Computed values

| crystal | space group | system | method | volume per atom [Å3/atom] | lab value |
|---|---|---|---|---|---|
| Hg2ZnCdSTe3 | Amm2 | biaxially strained by -2.4% in the (001) plane | Stillinger-Weber (force field) | 29 | - |
| rhombohedral barium titanate | - | biaxially strained by +1.6% in the (0001) plane | PET-OMAD-S (machine-learned potential) | 13 | unstrained BaTiO3 (R3m): volume 12.84 Å³/atom (diffraction) |
| Ga3NiIr2Ti3 | P-62m | - | DFT-r2SCAN | 15 | - |
| IrW | P4/nmm | - | PET-OMAD-S (machine-learned potential) | 15 | IrW (Pmma): volume 14.78 Å³/atom (diffraction) |
| PbCs2F6 | P-3m1 | at a pressure of 3 GPa | vdW-DF3-opt2 | 18 | - |
| Al2In3AsSb4 | R3m | at a pressure of 1 GPa | PET-MAD-S 1.6+D3(BJ) (machine-learned potential) | 30 | - |
| gallium nitride | P4_2/mnm | - | vdW-DF3-opt1 | 12 | GaN (P63mc): volume 11.52 Å³/atom (diffraction) |
| Si3CGe2 | I-4m2 | -1.2% uniaxial strain along [110] | PET-OMAD-S (machine-learned potential) | 17 | - |